1. PbIn₂SrCl₆ [R3, rhombohedral]: DFT-PBEsol (remark: without LO-TO splitting) top zone-centre optical mode 232 cm-1
2. Pb₂Lu₂O₇ [Fd3̄m, cubic], at the lattice parameters of Lu₂Sn₂O₇: DFT (r2SCAN) (remark: without LO-TO splitting) top zone-centre optical mode 730 cm-1
3. B₄N₂AsP [Pm, monoclinic], external pressure of 4.5 GPa: DFT (r2SCAN) (remark: without LO-TO splitting) top zone-centre optical mode 1025 cm-1
4. CdAs₂O₆ [P3̄1m, trigonal]: DFT-PBEsol (remark: without LO-TO splitting) top zone-centre optical mode 720 cm-1
5. GaVF₆ [R3̄, rhombohedral], +1.5% equibiaxial strain in (0001): DFT-PBEsol (remark: without LO-TO splitting) top zone-centre optical mode 630 cm-1
6. Al₂Hf [Cmmm, orthorhombic]: BLYP (remark: without LO-TO splitting) top zone-centre optical mode 292 cm-1
7. rhombohedral GeTe: DFT (LDA) (remark: without LO-TO splitting) top zone-centre optical mode 135 cm-1 [expt.: highest zone-centre phonon 127 cm⁻¹ (rhombohedral ferroelectric, Raman scattering)]
8. GaYSc₂N₄ [C2/m, monoclinic]: DFT (r2SCAN) (remark: without LO-TO splitting) top zone-centre optical mode 646 cm-1
9. BaPt4Cd [F-43m], +1% biaxial strain in the (001) plane: hybrid DFT (HSE06) (remark: without LO-TO splitting) top zone-centre optical mode 193 cm-1
10. Sn₃CuBa [I4mm, tetragonal], -0.5% equibiaxial strain in (100): hybrid DFT (HSE06) (remark: without LO-TO splitting) top zone-centre optical mode 164 cm-1
11. B₃NP₂ [Imm2, orthorhombic]: MACE-MPA-0 (machine-learned potential) (remark: without LO-TO splitting) top zone-centre optical mode 613 cm-1
12. In₃SbTe₂ [Immm, orthorhombic]: hybrid DFT (HSE06) (remark: without LO-TO splitting) top zone-centre optical mode 128 cm-1
13. TiSiC₂ [R3m, rhombohedral]: DFT-PBEsol (remark: without LO-TO splitting) top zone-centre optical mode 753 cm-1
14. Hg4SSeTe2 [Amm2]: PET-OMat-S (machine-learned potential) (remark: without LO-TO splitting) top zone-centre optical mode 201 cm-1
15. Sr2N2Cl [C2/c], -2% biaxial strain in the (001) plane: DFT-PBEsol (remark: without LO-TO splitting) top zone-centre optical mode 1303 cm-1
16. gamma′-Co₄N, -3% equibiaxial strain in (111): SevenNet-0 (machine-learned potential) (remark: without LO-TO splitting) top zone-centre optical mode 404 cm-1
17. NaRb2TlBr6 [R-3], on the lattice of NaRb2TlCl6: DFT-PBEsol (remark: without LO-TO splitting) top zone-centre optical mode 251 cm-1
18. AuGeP [R3m, rhombohedral]: DFT (r2SCAN) (remark: without LO-TO splitting) top zone-centre optical mode 456 cm-1
19. ordered Sn₀.₅Si₀.₅O₂ [Cmmm, orthorhombic]: DFT-PBEsol (remark: without LO-TO splitting) top zone-centre optical mode 826 cm-1
20. AuBO₂ [C2/c, monoclinic]: DFT (LDA) (remark: doubtful: it relaxed to a cell whose proportions differ from the given one's by over 8%; without LO-TO splitting) top zone-centre optical mode 1250 cm-1
21. GaKTe₂ [I4̄2d, tetragonal]: PET-OMat-S (machine-learned potential) (remark: without LO-TO splitting) top zone-centre optical mode 203 cm-1
22. MgCdZnTeO6 [R3]: DFT-PBEsol (remark: without LO-TO splitting) top zone-centre optical mode 684 cm-1
23. ordered In₀.₂₅Ga₀.₇₅P [R3m, rhombohedral]: DFT-PBEsol (remark: without LO-TO splitting) top zone-centre optical mode 378 cm-1
24. LN-type SnZnO₃, +1% equibiaxial strain in (112̄0): DFT-PBEsol (remark: without LO-TO splitting) top zone-centre optical mode 658 cm-1
25. MoCr₃Nb₂ [R3̄m, rhombohedral], -1% equibiaxial strain in (0001): PET-OMat-S (machine-learned potential) (remark: without LO-TO splitting) top zone-centre optical mode 381 cm-1
26. NbTaSn₂O₇ [Cm, monoclinic], +3% [001] uniaxial strain: DFT (r2SCAN) (remark: without LO-TO splitting) top zone-centre optical mode 839 cm-1
27. CuTiZr₂ [P4/mmm, tetragonal], +3% equibiaxial strain in (100): SevenNet-0 (machine-learned potential) (remark: without LO-TO splitting) top zone-centre optical mode 143 cm-1
28. InY₂CaS [P4/mmm, tetragonal]: hybrid DFT (HSE06) (remark: without LO-TO splitting) top zone-centre optical mode 426 cm-1
29. Al₂SiO₅ [Cmcm, orthorhombic]: r²SCAN+D3(BJ) (remark: without LO-TO splitting) top zone-centre optical mode 1015 cm-1
30. Al₂AgCuCo₄ [Cmmm, orthorhombic], +1.5% equibiaxial strain in (001): DFT (r2SCAN) (remark: without LO-TO splitting) top zone-centre optical mode 325 cm-1
31. Ag₃Ti₅ [P4̄m2, tetragonal]: PET-OMat-S (machine-learned potential) (remark: without LO-TO splitting) top zone-centre optical mode 278 cm-1
32. CaCu2SiSe4 [I-42m]: r²SCAN+D4 (remark: without LO-TO splitting) top zone-centre optical mode 415 cm-1